Simulation summary

Rb3CsTeHI (space group Imm2), +3% shear strain between [100] and [010] by r2SCAN -> frequency of the lowest Γ-point optical mode (negative values denote imaginary frequencies) 29.58 cm⁻¹, average ε_∞ 3.188, zero-frequency electronic refractive index (directional average) 1.786
SnSi4C5 (space group I-4) by PET-OMAD-S (machine-learned potential) -> mean atomic volume 11.3 Å3/atom
AgYSSe (space group R-3m) by r2SCAN -> hole eff. mass (directional harmonic avg.) 1.162 m_e
CoRuZrSc (space group P4mm), -1.2% biaxial strain in the (100) plane by r2SCAN -> mean atomic volume 15.9 Å3/atom
Sr2NaSbO (space group P4/mmm) by PBEsol -> elastic tensor component C13 23.73 GPa, elastic tensor component C33 90.11 GPa, elastic tensor component C44 38.95 GPa, Poisson's ratio (Voigt–Reuss–Hill average) 0.194, polycrystalline longitudinal sound velocity 4.653 km s⁻¹, aggregate shear-wave velocity V_S 2.868 km s⁻¹
BeLi2Si (space group F-43m) by SCAN -> CBM effective mass 0.40 m_e
MgLaCuP2 (space group P3m1) by HSE06 -> elastic tensor component C13 48.86 GPa, elastic tensor component C33 132.8 GPa, elastic tensor component C44 43.71 GPa, Poisson's ratio (Voigt–Reuss–Hill average) 0.248, polycrystalline longitudinal sound velocity 5.541 km s⁻¹, aggregate shear-wave velocity V_S 3.207 km s⁻¹
Hg2Li2RbCsSe4 (space group Cmm2) by r2SCAN+D3(BJ)-ATM (remark: doubtful: it includes the strain energy of another functional's geometry) -> formation energy from the elements -1.04 eV atom⁻¹
hexagonal diamond elemental silicon (space group P63/mmc), +3% biaxial strain in the (10-10) plane, other dimensions held by B3LYP -> theoretical energy band gap 1.49 eV; vs measured: unstrained Si (4-layer polytype, P63/mmc): band gap = 1.2 eV (optical transmission)
Ga2Rb2SiGe (space group P-6m2), +3% biaxial strain in the (0001) plane by B1WC -> theoretical lowest direct bandgap 0.497 eV
V4WZr (space group F-43m) by AM05 -> DOS near E_F (about ±0.2 eV) 1.538 states/eV per atom
Sc2C (discandium carbide) (space group I41/amd) by HSE12s (remark: doubtful) -> theoretical energy band gap 0.32 eV